First-principles data

We ran WC on TaCu (space group R-3m) (ε_biax = +0.75% in the (0001) plane) and found that its density of states N(E) averaged over approximately EF ± 0.2 eV is 0.763 states/eV per atom and its mean Fermi velocity ⟨vF⟩ is 5.295 10⁵ m/s.
When silicon ditelluride (SiTe2) (space group I-42d) is calculated with revPBE, the mh* (harmonic average over directions) is 0.485 mₑ.
We ran SevenNet-0 (machine-learned potential) on BaBiO3 (space group Pm-3m) and found that its volume per atom is 17.4 Å³/atom. When BaBiO3 (C2/m) is measured, the volume is 16.35 Å³/atom (diffraction).
We ran PBEsol on InAlBi2 (space group Amm2) and found that its length of lattice vector a is 5.411 Å, its unit-cell parameter b is 6.041 Å, its unit-cell parameter c is 6.659 Å, its density is 8.541 g/cm^3 and its mean nearest-neighbor separation is 3.033 Å.